magnesium aluminum tin oxide MgAl₂SnO₆ (P3̄m1, trigonal), pressurized to 6 GPa / HSE06+D3 / unit-cell parameter a 3.057 Å / lattice constant c 12.87 Å / calculated density 4.670 g/cm3 / nearest-neighbor distance averaged over all atoms 1.858 Å / shortest Mg–X distance (X in the first shell) 2.069 Å / d_max from Mg to its first coordination shell 2.069 Å
intermetallic La₂Rh₄PtBi₃ (P4̄m2, tetragonal) / MACE-MPA-0 (machine-learned potential) / G_Hill 20.38 GPa / isotropic Young's modulus in the Voigt–Reuss–Hill (VRH) scheme 56.95 GPa / second-order elastic constant C11 110.0 GPa / second-order elastic constant C12 84.93 GPa / second-order elastic constant C13 80.05 GPa / second-order elastic constant C33 120.2 GPa
lanthanum copper oxide LaCuO₂ (P6₃/mmc, hexagonal) / r²SCAN / CBM effective mass 0.86 m_0
intermetallic NbSn₄ (I4̄2m, tetragonal) / DFT-LDA / electronic density of states near the Fermi level (within about 0.4 eV) 0.513 states/eV per atom
LuNO₂Si (Imma, orthorhombic) / SevenNet-l3i5 (machine-learned potential) / volume 9.4 Å³/atom
intermetallic Sc₂MnCuGa₄ (Amm2, orthorhombic) / r²SCAN / net magnetization 0.36 μB/atom
thallium gold antimonide TlAu₂Sb (P4/mmm, tetragonal) / optB88-vdW / ΔH_f 0.11 eV/atom
B20 ruthenium monosilicide, uniaxial strain ε = +0.8% along [110] / N12-SX / computed direct band gap 0.928 eV; vs measured: unstrained RuSi (P213): band gap = 0.31 eV (activated resistivity)
ordered ZrS₀.₅Se₁.₂₅Te₀.₂₅ (P3m1, trigonal), (0001) biaxial strain, ε = +0.75% / sX-LDA / electronic density of states near the Fermi level (within about 0.4 eV) 0.177 states/eV per atom
zinc indium aluminum selenide Zn₃InAlSe₆ (R3, rhombohedral) / GW (G₀W₀@HSE06) / computed direct band gap 2.836 eV
intermetallic FeCoPt (P6₃/mmc, hexagonal), pressurized to 4.5 GPa / GGA-PBEsol / unit-cell parameter a 4.057 Å / lattice constant c 5.148 Å / calculated density 14.02 g/cm3 / nearest-neighbor distance averaged over all atoms 2.420 Å / shortest Fe–X distance (X in the first shell) 2.342 Å / d_max from Fe to its first coordination shell 2.673 Å
ordered Ga₀.₆₂₅Al₀.₃₇₅P₀.₆₂₅As₀.₃₇₅ (Pm, monoclinic) / r²SCAN / volume 21.6 Å³/atom
InGaAlSb3 (Cm) / r²SCAN / volume 31.0 Å³/atom
K2NiF4-type FeO₄Sr₂, ferromagnetic alignment / r²SCAN / net magnetization 0.53 μB/atom
thallium copper oxide TlCuO₂ (P6₃/mmc, hexagonal), (0001) biaxial strain, ε = +1.5% / r²SCAN (remark: doubtful: the average over energy may be far from the value at the Fermi level itself, and can even change the other way) / electronic density of states near the Fermi level (within about 0.2 eV) 0.576 states/eV per atom
YAg (Cmcm) / PET-OMat-S (machine-learned potential) / volume 24.8 Å³/atom; vs measured: YAg (Pm-3m): volume = 23.70 Å³/atom (diffraction)
D023 MnPd₃ (I4/mmm, tetragonal), (001) biaxial strain, ε = -3% / r²SCAN / out-of-plane strain ε_⊥ for the (001) orientation 4.196 %
intermetallic Ni₃In₂ (P3̄m1, trigonal) / MS2 (remark: doubtful: it includes the strain energy of another functional's geometry) / ΔH_f 0.01 eV/atom
GeSi₂ (P3̄m1, trigonal), (0001) biaxial strain, ε = +1.2% / GFN1-xTB (tight binding) / volume 23.1 Å³/atom
body-centered cubic elemental silver, +3.6% strain along [001], no Poisson relaxation / r2SCAN+D3(BJ) / electronic density of states near the Fermi level (within about 0.2 eV) 0.270 states/eV per atom / Fermi velocity averaged over the Fermi surface 14.45 10⁵ m/s / total energy per atom referenced to zero strain 4.386 meV atom⁻¹ / applied uniaxial stress (σ > 0 for tension) 2.880 GPa
C₁₀H₁₆N₂S₂ (P1̄, triclinic), pressurized to 1 GPa / DD-RSH-CAM / computed direct band gap 4.799 eV
intermetallic Nb₈Os (I4/mmm, tetragonal) / PET-OMat-S (machine-learned potential) (remark: without LO-TO splitting) / ω_max(Γ) 222 1/cm
intermetallic Ti₄MoCu₃ (P4/mmm, tetragonal) / MS1 / computed band-gap energy 0.00 eV
hafnium sulfide Hf₃S (P6₃22, hexagonal) / mBEEF / ΔH_f -0.62 eV/atom